Relaxed structures from a DFT study of ZnO (P63mc) with As on 2.78% of the Zn sites (1.2×10²¹ cm⁻³); periodic array of neutral dopants, at the undoped r2SCAN lattice

They can include metastable forms, forms that only their symmetry keeps from distorting, and reference structures, such as a clean host or a free molecule. Many lattices were held, and may come from another functional.

A doped cell (1 As, 36 O and 35 Zn atoms), relaxed in r2SCAN on the undoped crystal's lattice:
72
Lattice="9.7064 0 0 4.8532 8.406 0 0 0 10.4233" pbc="T T T"
Zn 6.412 1.916 0.034
Zn 9.766 1.916 0.034
Zn 4.865 4.595 0.034
Zn 11.312 4.595 0.034
Zn 6.542 7.5 0.034
Zn 9.635 7.5 0.034
O 12.942 7.472 1.713
O 3.235 1.868 1.963
O 6.462 1.865 1.996
O 9.715 1.865 1.996
O 4.846 4.664 1.996
O 8.089 4.67 1.971
O 11.331 4.664 1.996
O 6.472 7.481 1.996
O 9.705 7.481 1.996
Zn 1.635 0.944 2.636
Zn 4.836 0.944 2.636
Zn 8.089 0.974 2.601
Zn 3.235 3.716 2.636
Zn 6.481 3.742 2.63
Zn 9.697 3.742 2.63
Zn 4.888 6.518 2.601
Zn 8.089 6.527 2.63
Zn 11.29 6.518 2.601
O 1.62 0.935 4.601
O 4.851 0.935 4.601
O 8.089 0.911 4.557
O 3.235 3.734 4.601
O 6.473 3.737 4.596
O 9.704 3.737 4.596
O 4.833 6.55 4.557
O 8.089 6.536 4.596
O 11.344 6.55 4.557
Zn 3.235 1.868 5.234
Zn 6.474 1.865 5.205
Zn 9.703 1.865 5.205
Zn 4.852 4.674 5.205
Zn 8.089 4.67 5.228
Zn 11.325 4.674 5.205
Zn 6.467 7.471 5.205
Zn 9.71 7.471 5.205
Zn 12.942 7.472 5.247
O 3.235 1.868 7.207
O 6.472 1.865 7.186
O 9.705 1.865 7.186
O 4.851 4.673 7.186
O 8.089 4.67 7.2
O 11.326 4.673 7.186
O 6.468 7.472 7.186
O 9.71 7.472 7.186
O 12.942 7.472 7.235
Zn 1.617 0.934 7.805
Zn 4.854 0.934 7.805
Zn 8.089 0.967 7.803
Zn 3.235 3.737 7.805
Zn 6.47 3.735 7.803
Zn 9.707 3.735 7.803
Zn 4.882 6.521 7.803
Zn 8.089 6.539 7.803
Zn 11.296 6.521 7.803
O 1.614 0.932 9.79
O 4.857 0.932 9.79
O 8.089 1.063 9.838
O 3.235 3.74 9.79
O 6.476 3.739 9.782
O 9.701 3.739 9.782
O 4.965 6.474 9.838
O 8.089 6.532 9.782
O 11.213 6.474 9.838
As 12.942 7.472 10.26
Zn 3.235 1.868 10.411
Zn 8.089 4.67 10.416

A doped cell (1 As, 36 O and 35 Zn atoms), relaxed in r2SCAN on the undoped crystal's lattice:
72
Lattice="9.7064 0 0 4.8532 8.406 0 0 0 10.4233" pbc="T T T"
Zn 6.437 1.866 0.012
Zn 4.835 4.64 0.014
As 12.815 7.399 0.037
Zn 9.775 1.817 0.079
Zn 6.46 7.556 0.078
O 11.357 4.69 1.938
O 9.742 7.488 1.939
O 13.065 7.542 1.865
O 3.27 1.887 1.958
O 6.515 1.874 1.969
O 9.757 1.871 2.029
O 4.881 4.705 1.971
O 8.104 4.678 1.964
O 6.5 7.512 2.028
Zn 4.878 0.948 2.592
Zn 3.262 3.748 2.593
Zn 6.496 3.75 2.624
Zn 9.727 3.763 2.595
Zn 8.124 6.54 2.595
Zn 11.315 6.531 2.59
Zn 1.683 0.97 2.675
Zn 8.126 1.027 2.677
Zn 4.953 6.524 2.677
O 11.344 6.548 4.537
O 1.641 0.946 4.635
O 8.1 0.925 4.619
O 4.878 0.956 4.56
O 3.269 3.744 4.56
O 6.478 3.739 4.597
O 9.703 3.73 4.562
O 8.083 6.535 4.563
O 4.851 6.551 4.619
Zn 9.7 7.487 5.149
Zn 3.271 1.887 5.224
Zn 6.477 1.877 5.239
Zn 9.726 1.884 5.241
Zn 4.865 4.669 5.239
Zn 8.105 4.677 5.219
Zn 11.336 4.655 5.15
Zn 6.495 7.478 5.242
Zn 12.932 7.466 5.246
O 11.317 4.599 7.101
O 9.642 7.5 7.101
O 9.691 1.844 7.221
O 3.253 1.877 7.199
O 6.488 1.859 7.232
O 4.854 4.691 7.232
O 8.091 4.671 7.192
O 12.883 7.438 7.24
O 6.443 7.471 7.221
Zn 11.218 6.476 7.713
Zn 1.636 0.945 7.805
Zn 4.852 0.914 7.805
Zn 8.093 0.912 7.787
Zn 3.219 3.745 7.805
Zn 6.483 3.744 7.814
Zn 9.708 3.74 7.834
Zn 8.093 6.535 7.834
Zn 4.836 6.553 7.79
O 10.664 6.156 9.498
O 4.87 0.897 9.793
O 1.652 0.953 9.787
O 9.585 3.576 9.797
O 6.432 3.714 9.8
O 3.213 3.766 9.793
O 7.89 6.512 9.797
O 8.154 0.736 9.918
O 4.713 6.692 9.92
Zn 3.271 1.887 10.405
Zn 11.216 4.579 10.385
Zn 8.077 4.663 10.405
Zn 9.574 7.421 10.385
